Q: What does r²SCAN give for Cs₂TaF₇ (space group P1)?
A: The formation energy is -3.4 eV per atom.

Task: estimate the RPA, on RPBE's structures result for a (001) slab of NiRh₂Bi₆ (space group Cm) (sites: 1).
Answer: adsorption energy of O in the RPA 1.22 eV, adsorption energy of OH in the RPA 0.68 eV and adsorption energy of O less that of OH in the RPA 0.54 eV

Q: What does r²SCAN give for Cd₃SnSF₆ (space group P1)?
A: The calculated band gap is 1.8 eV.

Q: What does r²SCAN+rVV10 give for α-GeS?
A: The bulk modulus is 31 GPa.
In the lab, GeS (Pnma) shows a bulk modulus of 40.7 GPa (alpha-SnS type).

Task: estimate the HSE06 result for Ge₂₀Si₃ (space group Pm3̄n).
Answer: calculated band gap 1.8 eV

Task: estimate the r²SCANh result for Mg8Be8PbSn15P32 (space group P-4).
Answer: formation energy -0.3 eV per atom

Task: estimate the r²SCAN result for a neutral oxygen monovacancy in orthorhombic CuNb₂O₆ (O-rich).
Answer: formation energy 3.4 eV

Task: estimate the r²SCAN result for a (112̄) slab of VReSi₄ (space group C2/m).
Answer: surface energy 2.1 J/m²

Q: What does HSE06 give for TlPd₃O₄ (space group Fm3̄m)?
A: The calculated least direct gap is 2.73 eV and the calculated band gap with spin-orbit coupling is 1.97 eV.

Q: What does r²SCAN give for the (010) surface of HfTiSi3Se (space group Cmcm)?
A: The work function is 4.8 eV.

Q: What does r²SCAN give for a (0001) slab of CaBi₂S₄ (space group R3̄m)?
A: The surface energy is 0.0 J/m².

Q: What does HSE06 give for Ru2GaAs (space group P21)?
A: The calculated band gap is 0.5 eV.

Q: What does r²SCAN give for Gd3Be4ScAl4O16 (space group Pm)?
A: The shear modulus is 82 GPa and the Young's modulus is 214 GPa.

Task: estimate the r²SCAN+rVV10 result for the (10-12) surface of BiAlTe2 (space group P-3m1) (remark: perhaps lowered by a distortion).
Answer: surface energy 0.2 J/m²

Task: estimate the r²SCAN result for Zn2Ga2S5 (space group P1).
Answer: density 3.83 g/cm³, energy above competing phases 35 meV/atom and cohesive energy 3.48 eV/atom

Task: estimate the r²SCAN result for a (211) slab of GaAlSb₂ (space group I4̄2d).
Answer: surface energy 0.7 J/m²

Q: What does an estimate of Ce³⁺'s light (PBEsol ΔSCF and a learned potential's force constants) give for LaAlBr₆ (space group P1̄)?
A: The estimated Stokes shift of Ce³⁺ is 0.20 eV and the estimated width of each of Ce³⁺'s two emission bands at 300 K is 170 meV.

Q: What does r²SCAN give for Hg₆SnAs₂S₂F₆ (space group P3m1)?
A: The bulk modulus is 15 GPa.

Q: What does r²SCAN+U give for Sr₁₆Co₇AuMo₈O₄₈ (space group P1̄)?
A: The volume is 13 Å³ per atom.

Q: What does HSE06 give for RbNbB₂O₆ (space group Pna2₁)?
A: The calculated band gap is 5.1 eV.

Q: What does r²SCAN give for RbScO₂ (space group I4̄2d)?
A: The formation energy is -2.9 eV per atom.

Q: What does r²SCAN give for Ti₁₃Pt₁₉N₆ (space group Pm3̄m)?
A: The volume is 14 Å³ per atom.

Task: estimate the r²SCAN result for SrMgSbI (space group P3m1).
Answer: shear modulus 15 GPa and Young's modulus 38 GPa

Q: What does r²SCAN+rVV10 give for GeSi13C14 (space group P3)?
A: The shear modulus is 198 GPa and the Young's modulus is 460 GPa.

Q: What does r²SCAN give for Mg₂RuIrSi₂ (space group P4̄m2)?
A: The volume is 17 Å³ per atom.

Q: What does r²SCAN give for the (02-1) surface of Pt9Al (space group P-1)?
A: The work function is 5.5 eV.

Task: estimate the r²SCAN+rVV10 result for Cu₂MgRe₂Cl₁₂ (space group P2).
Answer: largest atomic moment 1.70 μB, magnetisation 0.00 T and lead of parallel spins over the best other order -25 meV per magnetic atom

Q: What does PBE0 give for Y₅GaSi₆O₂₁ (space group C2)?
A: The volume is 12 Å³ per atom.

Q: What does r²SCAN give for Cu₃Ta₄O₁₂ (space group C2/m)?
A: The bulk modulus is 94 GPa.

Task: estimate the r²SCAN result for PtZn3 (space group Pmmn).
Answer: bulk modulus 139 GPa

Q: What does PBEsol give for NiAu₂Tl₃Bi₃ (space group P6̄2m)?
A: The bulk modulus is 64 GPa.

Q: What does r²SCAN give for Cs3Ta2As4O12Cl (space group R-3m)?
A: The shear modulus is 22 GPa and the Young's modulus is 54 GPa.